First-principles data

Formula, Symmetry, System, Method, Remark, Calculated band-gap energy [eV], expt.
FeCo3, No. 123, +2% isotropic strain within the (001) plane, r2SCAN, -, 0.00, -
CdSiMoO6, No. 149, uniaxial strain ε = +3.6% along [1-100], GW (G0W0 from PBE), -, 3.10, -
MgCdZn2Te4, No. 8, +2.25% isotropic strain within the (001) plane, PBE0@PBE, -, 2.40, -
Ti8N5, No. 115, +1.5% isotropic strain within the (100) plane, PBEsol, -, 0.00, -
willemite-II Si3N4, No. 220, "uniaxial [111] strain of +2%, laterally clamped", HSE06@PBE, -, 5.42, unstrained Si3N4 (amorphous): band gap = 5.0 eV (stoichiometric)
B2 YRh, -, uniaxial strain ε = -0.75% along [001], PBEsol, -, 0.00, -
WMo3Te8, Pmm2, -, HSE06@PBE, -, 1.12, -
WO3, No. 221, -, PBE0@PBE, -, 2.79, WO3 (P21/c): band gap = 2.7 eV (n-type)
MgIrAs2, No. 160, pressure: 4.5 GPa, PBE, -, 0.00, -
InAlO3, R32, on the lattice of InGaO3, vdW-DF-cx, -, 1.77, -
EuNiPdAl9, No. 187, -, PBEsol, -, 0.00, -
RbKTiCl6, No. 216, -, r2SCAN, -, 2.55, -
Cd2ZnSe3, No. 156, -, HSE06@PBE, -, 1.52, "Cd2ZnSe3 (alloy, P63mc): band gap = 1.99 eV (295 K, photoluminescence)"
bromargyrite (AgBr), -, pressure: 1.5 GPa, GW (G0W0 from PBE), -, 1.79, "AgBr (Fm-3m) at ambient pressure: band gap = 2.68 eV (4.2 K, analysis of the indirect optical absorption edge)"
szomolnokite (H2FeSO5), No. 15, -, PBEsol, not the ground state; doubtful: the gap is so narrow that the bands may be crossed or inverted, 0.08, -
CsCl-type NiAl, -, uniaxial strain ε = -1% along [111], PW91, -, 0.00, "unstrained NiAl (CsCl structure, Pm-3m): band gap = 0 eV (metallic, no gap)"